When rhombohedral PdFeRa2O6 (space group #160) is calculated with r²SCAN+U, the atomic volume is 14 Å3/atom.

We ran r²SCAN+U+rVV10 on monoclinic W2Mn3Cl12 (space group #12) and found that its atomic volume is 25 Å3/atom.

When monoclinic KAsSeS (space group #8) is calculated with rev-vdW-DF2, the atomic volume is 28 Å3/atom.

We ran r²SCAN+U on rhombohedral VMnK2Cl6 (space group #148) and found that its atomic volume is 25 Å3/atom.

We ran r2SCAN on rhombohedral ZrSr2GeO6 (space group #155) and found that its atomic volume is 13 Å3/atom.

When LaScO3 (Pnma) is measured, the volume is 13.31 Å³/atom (diffraction). When perovskite lanthanum scandium oxide is calculated with HSE06, the atomic volume is 13 Å3/atom.

When trigonal Sn3CoSe8 (space group #164) is calculated with r²SCAN+rVV10, the atomic volume is 23 Å3/atom.

Experimentally, LiReO4 (P-1) has a volume of 14.47 Å³/atom (diffraction). When LiReO4 (space group Cmcm) is calculated with optB86b-vdW, the atomic volume is 13 Å3/atom.

When orthorhombic CrKI3 (space group #62) is calculated with PBE, the atomic volume is 36 Å3/atom.

In experiments on MgCrO4 (Cmcm), the volume is 11.78 Å³/atom (diffraction). We ran PBE on MgCrO4 (space group Cmcm) and found that its atomic volume is 13 Å3/atom.

When trigonal ZnYLiO3 (space group #156) is calculated with HSE06, the atomic volume is 13 Å3/atom.

We ran r²SCAN+rVV10 on monoclinic B7Se2 (space group #5) and found that its atomic volume is 11 Å3/atom.

When Sn (I41/amd) is measured, the volume is 27.05 Å³/atom (diffraction). When tetragonal elemental tin (space group #96) is calculated with r2SCAN, the atomic volume is 31 Å3/atom.

We ran r²SCAN+rVV10 on cubic ScTlCs2Br6 (space group #225) and found that its atomic volume is 38 Å3/atom.

We ran r²SCAN+rVV10 on monoclinic AlScTlF7 (space group #4) and found that its atomic volume is 14 Å3/atom.

When orthorhombic MoYB3 (space group #63) is calculated with PBE, the atomic volume is 11 Å3/atom.

In experiments on CsCrCl3 (P63mc), the volume is 28.38 Å³/atom (diffraction). We ran r²SCAN+rVV10 on monoclinic cesium trichlorochromate(II) (space group #14) and found that its atomic volume is 28 Å3/atom.

When KCo2O3 (space group P21) is calculated with r²SCAN+U, the atomic volume is 14 Å3/atom.

We ran r²SCAN+rVV10 on orthorhombic Bi2SnK2 (space group #72) and found that its atomic volume is 41 Å3/atom.

When tetragonal OsRuLa2Ge2 (space group #115) is calculated with r2SCAN, the atomic volume is 22 Å3/atom.

Experimentally, SnNi2Mg (Fm-3m) has a volume of 14.17 Å³/atom (diffraction). When cubic SnNi2Mg (space group #225) is calculated with PBEsol, the atomic volume is 14 Å3/atom.

When monoclinic Hg2As3Br (space group #15) is calculated with r²SCAN+rVV10, the atomic volume is 25 Å3/atom.

We ran HSE06 on Na2TaSbO6 (space group R-3) and found that its atomic volume is 12 Å3/atom.

When EuIr2GeAs (space group I4mm) is calculated with r2SCAN, the atomic volume is 19 Å3/atom.